First-principles data

Task: estimate the DFT (LDA) result for Rh4W (I4/m).
Answer: DOS within ~0.2 eV of E_F 1.182 states/eV per atom

Q: What does rev-vdW-DF2 give for diamond (carbon)?
A: The atomic volume is 5.7 Å³/atom.
In experiments on it, the volume is 5.67 Å³/atom (323 K, diffraction).

Task: estimate the PBEsol+D3(BJ) result for SrCO3 (strontium carbonate) (R3m) (-1% strain applied along the [1-100] axis).
Answer: frequency of the lowest Γ-point optical mode (negative values denote imaginary frequencies) 186.2 cm^-1

Q: What does WC give for WC-type ruthenium monoboride ((10-10) biaxial strain, ε = -1%)?
A: The DOS within ~0.2 eV of E_F is 0.287 states/eV per atom and the mean magnitude of the group velocity on the Fermi surface is 6.484 10⁵ m/s.

Q: What does DFT-HSE06 give for V2HfTa3C6 (P4mm)?
A: The atomic volume is 10.6 Å³/atom.

Task: estimate the RPA@r²SCAN result for Al2ZnSrO5 (C2).
Answer: formation enthalpy -2.82 eV per atom

Q: What does DFT-r2SCAN give for SrGeAs2O8 (C2/m) (remark: doubtful: two programs disagree under PBEsol)?
A: The ⟨d_NN⟩ is 1.770 angstrom.

Q: What does DFT-r2SCAN give for Bi2ScAlO6 (R-3) (remark: without LO-TO splitting)?
A: The ω_max(Γ) is 699 cm^-1.

Task: estimate the DFT-r2SCAN result for Ge2MnTe4 (C2/m).
Answer: net spin moment 0.53 μ_B/atom

Task: estimate the PET-MAD-S 1.6 (machine-learned potential) result for CsInSe (Cmcm) (remark: without LO-TO splitting).
Answer: ω_max(Γ) 171 cm^-1

Q: What does r²SCAN+rVV10 give for InHgRbF6 (P312)?
A: The calculated band gap is 3.56 eV.

Q: What does MACE-MPA-0 (machine-learned potential) give for ordered Si0.5Sn0.5 (P6_3mc)?
A: The atomic volume is 27.3 Å³/atom.

Task: estimate the PET-OMAD-S (machine-learned potential) result for CuAu-ordered copper indium sulfide (P-4m2).
Answer: K_0 73 GPa
In experiments on CuInS2 (I-42d), the bulk modulus is 75 GPa.

Task: estimate the PET-OMat-S (machine-learned potential) result for Ta4N3 (I4/mmm) (remark: without LO-TO splitting).
Answer: ω_max(Γ) 625 cm^-1

Q: What does DFT-HSE06 give for PbRb2F2Cl2 (I4/mmm)?
A: The calculated band gap is 4.50 eV.

Task: estimate the DFT-PBEsol result for PtAg5Y2P2 (Fmm2).
Answer: atomic volume 18.6 Å³/atom

Task: estimate the WC result for InPtRhMn (F-43m).
Answer: DOS within ~0.2 eV of E_F 0.585 states/eV per atom, mean magnitude of the group velocity on the Fermi surface 4.472 10⁵ m/s, spin polarization near the Fermi level -21.30 % and maximum spin magnetic moment on a single atom 3.821 μB

Task: estimate the PBEsol+D3(BJ) result for KCaSb (P4/nmm).
Answer: atomic volume 35.6 Å³/atom

Q: What does DFT-r2SCAN give for In4CuNi (I422) (remark: doubtful)?
A: The DOS within ~0.2 eV of E_F is 0.426 states/eV per atom.

Task: estimate the TASK result for Cu2ScLuO2Te2 (P4mm) (at the lattice parameters of LuScCu2O2Se2).
Answer: calculated min. direct gap 2.115 eV

Task: estimate the DFT-r2SCAN result for Ti4CdZnO10 (Amm2).
Answer: formation enthalpy -2.77 eV per atom

Q: What does DFT-HSE06 give for InCdPSe (R3m)?
A: The effective mass of electrons is 0.09 mₑ.

Task: estimate the PET-OMat-S (machine-learned potential) result for Bi2SnIn2 (C2/m).
Answer: frequency of the lowest Γ-point optical mode (negative values denote imaginary frequencies) 18.26 cm^-1

Task: estimate the DFT-r2SCAN result for CuPt-ordered In0.5Al0.5P (+1% strain applied along the [0001] axis).
Answer: lattice parameter a 4.009 angstrom, c 19.92 angstrom, ρ_calc 3.660 g/cm3, ⟨d_NN⟩ 2.417 angstrom, shortest center-to-vertex distance in the In coordination polyhedron 2.510 angstrom and first-shell In bond distance (max.) 2.571 angstrom

Task: estimate the rVV10 result for SnHfSe2Te2 (C2/m).
Answer: DOS within ~0.2 eV of E_F 0.464 states/eV per atom, Voigt–Reuss–Hill shear modulus 14.86 GPa, isotropic Young's modulus in the Voigt–Reuss–Hill (VRH) scheme 39.17 GPa, Poisson's ratio (Voigt–Reuss–Hill average) 0.318, isotropic aggregate V_P 2.914 km/s and shear sound speed (polycrystalline) 1.505 km/s

Q: What does PET-MAD-S 1.6 (machine-learned potential) give for PbSe2 (lead diselenide) (I4/mcm) ((001) biaxial strain, ε = -0.75%)?
A: The E_strained − E_unstrained is 0.878 meV atom⁻¹ and the direction-averaged in-plane stress σ_ip (positive for tension) is -0.673 GPa.

Q: What does MACE-MPA-0 (machine-learned potential) give for Al2CuBa2 (R-3m)?
A: The Voigt–Reuss–Hill shear modulus is 6.72 GPa, the isotropic Young's modulus in the Voigt–Reuss–Hill (VRH) scheme is 17.14 GPa, the elastic constant C11 is 59.85 GPa, the elastic constant C12 is 18.66 GPa, the elastic constant C13 is -0.70 GPa and the elastic constant C33 is 9.38 GPa.

Q: What does AM05 give for CuTa2 (I4/mmm) (remark: without LO-TO splitting)?
A: The ω_max(Γ) is 207 cm^-1.

Task: estimate the WC result for PdRuZr4 (P4/mmm).
Answer: atomic volume 19.0 Å³/atom

Q: What does DFT-r2SCAN give for C16 NiZr2 (remark: without LO-TO splitting)?
A: The ω_max(Γ) is 208 cm^-1.

Q: What does DFT-PBEsol give for CrZnF6 (R-3)?
A: The maximum spin magnetic moment on a single atom is 1.712 μB.

Q: What does DFT-PBEsol give for Hf2ZrSSe5 (P3m1) (remark: doubtful: it includes the strain energy of another functional's geometry)?
A: The formation enthalpy is -1.38 eV per atom.